First-principles data

compound & symmetry & system & theory & remark & result & lab value \\
\hline
Zn$_{4}$OTe$_{3}$ & P$\bar{4}$3m, #215 & - & r2SCAN meta-GGA & - & lattice parameter a 5.724 Å; theoretical density 5.846 g/cm³; average nearest-neighbor distance ⟨d$_{NN}$⟩ 2.289 Å; shortest O nearest-neighbour distance 2.079 Å; maximum first-shell O–neighbour separation r$_{max}$ 2.079 Å & - \\
SrMn2F6 & P-31m & - & r2SCAN meta-GGA & - & lattice parameter a 5.536 Å; length of lattice vector c 5.151 Å; theoretical density 3.783 g/cm³; average nearest-neighbor distance ⟨d$_{NN}$⟩ 2.151 Å & - \\
CaMgAsO$_{4}$F & C2/c, #15 & at p = 8 GPa & r2SCAN meta-GGA & - & lattice parameter a 6.524 Å; unit-cell parameter b 8.807 Å; length of lattice vector c 6.833 Å; theoretical density 4.092 g/cm³; average nearest-neighbor distance ⟨d$_{NN}$⟩ 1.793 Å; shortest Ca nearest-neighbour distance 2.212 Å & CaMgAsO4F (C2/c): a = 6.683, b = 8.95 Å (X-ray diffraction, on the paper's own axes); CaMgAsO4F (tilasite, C2/c) at ambient pressure: density = 3.7 g/cm³ \\
Sr$_{2}$P & R$\bar{3}$m, #166 & - & r2SCAN+D3(BJ) & - & lattice parameter a 4.435 Å; length of lattice vector c 22.10 Å; theoretical density 2.729 g/cm³; average nearest-neighbor distance ⟨d$_{NN}$⟩ 3.000 Å; mean nearest-neighbour (NN) distance of strontium for a coordination number of 3 3.000 Å & - \\
CsCoS2 & Immm & -1.2% uniaxial strain along [001] & r2SCAN meta-GGA & - & lattice parameter a 5.383 Å; unit-cell parameter b 7.230 Å; length of lattice vector c 12.00 Å; theoretical density 3.641 g/cm³; average nearest-neighbor distance ⟨d$_{NN}$⟩ 2.534 Å; shortest Cs nearest-neighbour distance 3.482 Å & - \\
NaAgAl2S4 & I-4 & +2% biaxial strain in the (001) plane & HSE06 hybrid DFT & - & lattice parameter a 6.070 Å; length of lattice vector c 9.655 Å; theoretical density 2.923 g/cm³; average nearest-neighbor distance ⟨d$_{NN}$⟩ 2.367 Å; shortest Na nearest-neighbour distance 2.736 Å; maximum first-shell Na–neighbour separation r$_{max}$ 2.736 Å & - \\
In$_{2}$Ga$_{2}$S$_{3}$Se & P3m1, #156 & at p = 1.5 GPa & HSE06+D3 & - & lattice parameter a 3.726 Å; length of lattice vector c 15.86 Å; theoretical density 4.740 g/cm³; average nearest-neighbor distance ⟨d$_{NN}$⟩ 2.445 Å; shortest Ga nearest-neighbour distance 2.365 Å; maximum first-shell Ga–neighbour separation r$_{max}$ 2.445 Å & - \\
Y$_{2}$GeSe & R$\bar{3}$m, #166 & - & r2SCAN meta-GGA & - & lattice parameter a 4.131 Å; length of lattice vector c 20.39 Å; theoretical density 5.444 g/cm³; average nearest-neighbor distance ⟨d$_{NN}$⟩ 2.900 Å; mean nearest-neighbour (NN) distance of selenium for a coordination number of 6 2.989 Å & - \\
SbSI & P3m1, #156 & - & HSE06+D3 & - & lattice parameter a 4.025 Å; length of lattice vector c 6.709 Å; theoretical density 4.952 g/cm³; average nearest-neighbor distance ⟨d$_{NN}$⟩ 2.820 Å & SbSI (Pnma): density = 5.33 g/cm³ (308 K, X-ray) \\
AuGeAs$_{2}$ & C2/m, #12 & at p = 10 GPa & r2SCAN meta-GGA & - & lattice parameter a 11.04 Å; unit-cell parameter b 3.581 Å; length of lattice vector c 3.902 Å; theoretical density 9.614 g/cm³; average nearest-neighbor distance ⟨d$_{NN}$⟩ 2.509 Å; shortest Ge nearest-neighbour distance 2.648 Å & - \\
NbN & I4$_{1}$md, #109 & +1.2% (001) biaxial strain & r2SCAN meta-GGA & - & lattice parameter a 2.939 Å; length of lattice vector c 10.25 Å; theoretical density 8.018 g/cm³; average nearest-neighbor distance ⟨d$_{NN}$⟩ 2.240 Å; shortest Nb nearest-neighbour distance 2.240 Å; maximum first-shell Nb–neighbour separation r$_{max}$ 2.268 Å & unstrained NbN (fcc, Fm-3m): density = 8.41 g/cm³ (from lattice parameter) \\
YNi$_{3}$Cu$_{2}$ & P6/mmm, #191 & +0.75% (0001) biaxial strain & r2SCAN meta-GGA & - & lattice parameter a 4.945 Å; length of lattice vector c 3.904 Å; theoretical density 7.875 g/cm³; average nearest-neighbor distance ⟨d$_{NN}$⟩ 2.491 Å; shortest Ni nearest-neighbour distance 2.418 Å; maximum first-shell Ni–neighbour separation r$_{max}$ 2.472 Å & - \\
TeS & P1, #1 & -3% (001) biaxial strain & DFT (PBEsol) & - & lattice parameter a 3.944 Å; unit-cell parameter b 4.051 Å; length of lattice vector c 10.70 Å; theoretical density 5.282 g/cm³; average nearest-neighbor distance ⟨d$_{NN}$⟩ 2.399 Å; shortest Te nearest-neighbour distance 2.529 Å & - \\
FeB-type TiSi & Pnma & +1% biaxial strain in the (001) plane & r2SCAN meta-GGA & - & lattice parameter a 6.571 Å; unit-cell parameter b 3.670 Å; length of lattice vector c 4.963 Å; theoretical density 4.215 g/cm³; average nearest-neighbor distance ⟨d$_{NN}$⟩ 2.482 Å; shortest Ti nearest-neighbour distance 2.562 Å & TiSi (Pnma): a = 6.55, b = 3.64, c = 4.99 Å (published cell of synthetic TiSi, on the paper's own axes); unstrained TiSi (orthorhombic, Pnma): density = 4.34 g/cm³ (printed as specific gravity) \\
Na2WO4 & Fd-3m & - & r2SCAN meta-GGA & - & lattice parameter a 9.084 Å; theoretical density 5.207 g/cm³; average nearest-neighbor distance ⟨d$_{NN}$⟩ 1.960 Å & a = 9.13 Å (spinel, 298 K) \\
PbSi$_{3}$Ge$_{4}$ & R3m, #160 & -1.5% (0001) biaxial strain & r2SCAN meta-GGA & - & lattice parameter a 3.978 Å; length of lattice vector c 40.47 Å; theoretical density 5.227 g/cm³; average nearest-neighbor distance ⟨d$_{NN}$⟩ 2.427 Å; shortest Si nearest-neighbour distance 2.372 Å; maximum first-shell Si–neighbour separation r$_{max}$ 2.427 Å & - \\
Ga$_{3}$AlAsSb$_{3}$ & Pmm2, #25 & - & r2SCAN meta-GGA & - & lattice parameter a 4.262 Å; unit-cell parameter b 8.532 Å; length of lattice vector c 6.006 Å; theoretical density 5.143 g/cm³; average nearest-neighbor distance ⟨d$_{NN}$⟩ 2.563 Å; shortest Ga nearest-neighbour distance 2.488 Å & - \\
Na$_{3}$H$_{2}$At & I4/mmm, #139 & - & r2SCAN meta-GGA & - & lattice parameter a 4.582 Å; length of lattice vector c 12.07 Å; theoretical density 3.683 g/cm³; average nearest-neighbor distance ⟨d$_{NN}$⟩ 2.496 Å; shortest At nearest-neighbour distance 3.240 Å; maximum first-shell At–neighbour separation r$_{max}$ 3.240 Å & - \\
BaCuGe$_{3}$ & Fmm2, #42 & - & r2SCAN meta-GGA & doubtful: the k-mesh, or the interpolation on it, may be too coarse & lattice parameter a 6.425 Å; unit-cell parameter b 6.465 Å & - \\
La2Rh & R-3m & - & r2SCAN meta-GGA & - & lattice parameter a 4.247 Å; length of lattice vector c 18.53 Å; theoretical density 6.552 g/cm³; average nearest-neighbor distance ⟨d$_{NN}$⟩ 2.874 Å; shortest Rh nearest-neighbour distance 2.874 Å; maximum first-shell Rh–neighbour separation r$_{max}$ 2.874 Å & - \\
LaAuZn$_{2}$Ge & Imm2, #44 & - & r2SCAN meta-GGA & - & lattice parameter a 4.286 Å; unit-cell parameter b 4.344 Å; length of lattice vector c 10.70 Å; theoretical density 8.988 g/cm³; average nearest-neighbor distance ⟨d$_{NN}$⟩ 2.667 Å & - \\
Sn$_{2}$Ge$_{4}$SiC & Fmm2, #42 & - & r2SCAN meta-GGA & - & lattice parameter a 7.868 Å; unit-cell parameter b 7.961 Å; length of lattice vector c 11.19 Å; theoretical density 5.383 g/cm³; average nearest-neighbor distance ⟨d$_{NN}$⟩ 2.259 Å; shortest C nearest-neighbour distance 2.063 Å & - \\
MgMnC$_{2}$O$_{6}$ & R$\bar{3}$, #148 & - & HSE06 hybrid DFT & - & lattice parameter a 4.705 Å; length of lattice vector c 15.41 Å; theoretical density 3.361 g/cm³; average nearest-neighbor distance ⟨d$_{NN}$⟩ 1.455 Å; shortest Mn nearest-neighbour distance 2.212 Å; maximum first-shell Mn–neighbour separation r$_{max}$ 2.212 Å & - \\
PbCd$_{4}$Se$_{5}$ & Imm2, #44 & - & r2SCAN meta-GGA & - & lattice parameter a 4.370 Å; unit-cell parameter b 22.67 Å; length of lattice vector c 6.207 Å; theoretical density 5.679 g/cm³; average nearest-neighbor distance ⟨d$_{NN}$⟩ 2.682 Å & - \\